Calculated properties

When unstrained Al2O3 (α, R-3c) is measured, the band gap is 8.7 eV (single crystal). We ran HSE06 on theta-Al2O3 [C2/m] (-1.5% uniaxial strain along [010]) and found that its theoretical direct gap E_g,dir is 6.982 eV. When Ba2MgCrO6 [I4/mmm] (on the lattice of Sr2MgCrO6) is calculated with PET-MAD-S 1.6 (machine-learned potential), the minimum optical phonon frequency ω_min at the Γ point (imaginary modes negative) is 150.1 cm^-1. When Hf2CN [P4/nmm] is calculated with LDA, the heat of formation is -1.67 eV/atom. We ran r²SCAN on cubic CdSiF₆ [#225] (under 16 GPa pressure) and found that its volume per atom is 13.0 Å³/atom. We ran PBEsol on orthorhombic Fe₂Mn₂YGdSi₄ [#21] and found that its mean density of states in a window of roughly ±0.4 eV centred on E_F is 0.669 states/eV per atom, its spin polarization P close to the Fermi level is -30.01 %, its maximum zone-centre vibrational frequency of the computational cell is 419.6 cm^-1, its largest on-site spin moment is 6.974 Bohr magnetons and its mixing enthalpy with respect to I4̄m2 YMnFeSi₂ and I4̄m2 GdMnFeSi₂ is 0.070 meV/atom. We ran rSCAN on CrPd3 [Pm-3m] (on the lattice of CrRh3) and found that its net magnetization is 0.73 μB/atom. When tetragonal CuSc₄Mg₃ [#123] is calculated with SevenNet-0 (machine-learned potential) (remark: doubtful: it relaxed to a cell whose proportions differ from the given one's by over 8%), the heat of formation is -0.12 eV/atom. In the lab, AlPt3 (P4/mbm) shows a formation enthalpy of -0.7255 eV/atom (quoted from the de Boer 1988 and Pretorius 1991 compilations). When D0c AlPt₃ is calculated with PBEsol, the heat of formation is -0.72 eV/atom. Experimentally, CsInTe2 (I4/mcm) has a band gap of 2.16 eV. We ran HSE06 on CsInTe2 [C2] and found that its theoretical band-gap energy is 2.27 eV. When cubic Ge₃As₄ [#227] is calculated with r²SCAN, the volume per atom is 22.2 Å³/atom. When orthorhombic K₅H₄F [#71] is calculated with LAK, the theoretical direct gap E_g,dir is 4.212 eV. We ran r²SCAN on monoclinic ordered LiGaSe₁.₅Te₀.₅ [#5] and found that its theoretical direct gap E_g,dir is 2.495 eV. When tetragonal AuNi₂MgN [#123] is calculated with PBEsol, the mean density of states in a window of roughly ±0.2 eV centred on E_F is 0.722 states/eV per atom, the Hill-averaged shear modulus G_H is 58.52 GPa, the Hill-averaged Young's modulus is 157.6 GPa, the elastic stiffness coefficient c11 is 282.8 GPa, the elastic stiffness coefficient c12 is 184.4 GPa and the elastic stiffness coefficient c13 is 94.96 GPa. When monoclinic ordered WS₁.₅Te₀.₅ [#6] is calculated with rev-vdW-DF2, the volume per atom is 20.4 Å³/atom. We ran PET-MAD-S 1.6 (machine-learned potential) on trigonal In₂AlP₂Bi [#164] and found that its bulk modulus is 65 GPa. We ran PBEsol on hexagonal HfScN [#187] and found that its volume per atom is 15.1 Å³/atom. When tetragonal GaPd₅Y [#123] (constrained to the YPd₅Si lattice) is calculated with PBEsol, the resistivity ρ at 300 K is 9.8 μΩ·cm. We ran r²SCAN on LaY3Sb2Se2 [Pm] (-1.5% biaxial strain in the (100) plane) (remark: without LO-TO splitting) and found that its highest phonon wavenumber at q = 0 (without LO–TO splitting) is 190 cm^-1. We ran r2SCAN+D3(BJ)-ATM on rhombohedral NaIF₆ [#148] (remark: doubtful) and found that its effective mass of electrons is 2.51 m_0. We ran PBEsol on HfInS2 [R-3m] and found that its heat of formation is -1.17 eV/atom. We ran HISS+SOC on tetragonal BiSbOS₂ [#129] (biaxial ε_∥ = +1.5%, (001) plane) and found that its theoretical direct gap E_g,dir is 0.588 eV. We ran PBEsol on rhombohedral Au₃Na₂KSbP [#160] (remark: without LO-TO splitting) and found that its highest phonon wavenumber at q = 0 (without LO–TO splitting) is 329 cm^-1. When rock-salt hafnium(IV) carbide (under uniaxial strain of +1% in the [110] direction) is calculated with rVV10, the mean density of states in a window of roughly ±0.2 eV centred on E_F is 0.142 states/eV per atom, the Drude plasma energy ħω_p averaged over directions is 3.507 eV, the (ρλ)_avg over directions is 27.47 10⁻¹⁶ Ω m², the E(ε) − E(0) is 1.601 meV/atom and the axial stress under uniaxial loading (tensile positive) is 4.105 GPa. When monoclinic AlLaSeS [#6] is calculated with TPSS, the heat of formation is -1.45 eV/atom.